{"formula": "Y5Mo2O12", "sg": "C2/m", "case": "+3% uniaxial strain along [100]", "experimental value": "Y5Mo2O12 (C2/m): a = 12.238, b = 5.718, c = 7.484 Å (single crystal, single-crystal X-ray diffraction, on the paper's own axes)", "xc": "r2SCAN meta-GGA", "lattice constant a [Å]": 12.63, "length of lattice vector b [Å]": 5.680, "c-axis lattice parameter [Å]": 7.465, "mass density [g/cm^3]": 5.423, "average nearest-neighbor distance [Å]": 2.112, "minimum distance from Mo to its nearest neighbors [Å]": 1.934}
{"formula": "Lu2Sn2O7", "sg": "Fd-3m", "case": "4 GPa", "experimental value": "Lu2Sn2O7 (Fd-3m) at ambient pressure: a = 10.3 Å (single crystal, single-crystal X-ray diffraction)", "xc": "r2SCAN meta-GGA", "lattice constant a [Å]": 10.25, "mass density [g/cm^3]": 8.621, "average nearest-neighbor distance [Å]": 2.087, "avg. NN distance at the Sn site (6 neighbors) [Å]": 2.037}